Crystal, Symmetry, System, Theory, Remark, Result, lab value
Sn3BrCl5, C2/m, 119Sn Mössbauer spectrum, r²SCAN+rVV10, -, mean isomer shift against CaSnO3 or SnO2 4.15 mm/s, -
Zr2Rh2Cu2InAl, P-4m2, -, r2SCAN meta-GGA, -, colour CIELAB (L*) 73; colour CIELAB (a*) -7; colour CIELAB (b*) -6; colour CIELAB (C*) 9, -
Y3In, Pm-3m, -, r2SCAN meta-GGA, -, states at the Fermi level 0.69 per eV per atom, -
YNi5Si2, Immm, -, r2SCAN meta-GGA, "metallic, and in good metals electrons carry most of the heat", bulk over shear modulus 2.05; longitudinal sound speed 6.26 km/s; transverse sound speed 3.41 km/s; mean sound speed 3.80 km/s; Debye temperature 480 K; minimum lattice thermal conductivity 1.3 W/(m K), -
LiPb2GaCl6, R3, -, r²SCAN+rVV10, -, hole mass (in the ab plane) 7.0 m_e; hole mass (along c) 2.3 m_e, -
BaGa2Sn2, I4/mmm, -, r2SCAN meta-GGA, -, resistivity times mean free path along worst axis 87.2 ×10⁻¹⁶ Ω m², -
PtTe2 (platinum ditelluride), P63mc, -, r²SCAN+rVV10, -, unscreened plasma energy of free electrons 2.30 eV; lowest plasmon 18.71 eV; sunlight absorbed by an opaque piece 46 %; daylight through a 10 nm film 21 %; width of hyperbolic range 0.00 eV; mean interband ε2 from 800 to 2500 nm 24, "PtTe2 (P-3m1): plasma energy 3.43 eV (in the basal plane, at 10 K, from infrared reflectivity, on a single crystal)"
ZrTi2ZnN, P4/mmm, -, r2SCAN meta-GGA, -, plasma frequency 3.02 eV; rms Fermi velocity 3.35 ×10⁵ m/s; resistivity times mean free path 19.6 ×10⁻¹⁶ Ω m²; lowest plasma frequency 2.95 eV; highest plasma frequency 3.14 eV; resistivity times mean free path along best axis 19.0 ×10⁻¹⁶ Ω m², -
VPtB, Cmcm, -, r2SCAN meta-GGA, -, interband ε2 (0.5 eV) 79; interband ε2 (0.75 eV) 51; interband ε2 (1 eV) 34; interband ε2 (1.25 eV) 32; interband ε2 (1.5 eV) 34; interband ε2 (2 eV) 27, -
AlSeI, Pca21, -, HSE06 hybrid DFT, -, theoretical least direct gap 3.84 eV; theoretical band gap with spin-orbit coupling 3.55 eV; theoretical least direct gap with spin-orbit coupling 3.55 eV, -
CaNi2Sn, Pmma, -, r2SCAN meta-GGA, -, states at the Fermi level per eV per atom of its element (Ca 3d) 0.26; states at the Fermi level per eV per atom of its element (Ni 3d) 0.93; states at the Fermi level per eV per atom of its element (Sn 5s) 0.061; states at the Fermi level per eV per atom of its element (Sn 5p) 0.54, -
Y2NiPd, Pmn21, -, r2SCAN meta-GGA, -, plasma frequency 3.62 eV; rms Fermi velocity 3.78 ×10⁵ m/s; resistivity times mean free path 15.2 ×10⁻¹⁶ Ω m²; lowest plasma frequency 2.96 eV; highest plasma frequency 4.12 eV; resistivity times mean free path along best axis 12.4 ×10⁻¹⁶ Ω m², -
Fe2NbIn, P4/mmm, -, r2SCAN meta-GGA, -, volume 15.4 Å³ per atom, -
Mg2Ir6B, Fm-3m, -, r2SCAN meta-GGA, -, states at Fermi level with spin-orbit coupling 0.79 per eV per atom; cohesive energy with spin-orbit coupling 5.62 eV/atom, -
CsSrTaS4, P21/m, -, r²SCAN with spin–orbit coupling, -, r2SCAN gap with the coupling 2.89 eV, -
TbS2 (terbium disulfide), P21/c, -, r2SCAN meta-GGA, -, electron mass (along c) 0.31 m_e; electron mass (along b) 0.33 m_e; electron mass (along a) 0.56 m_e, -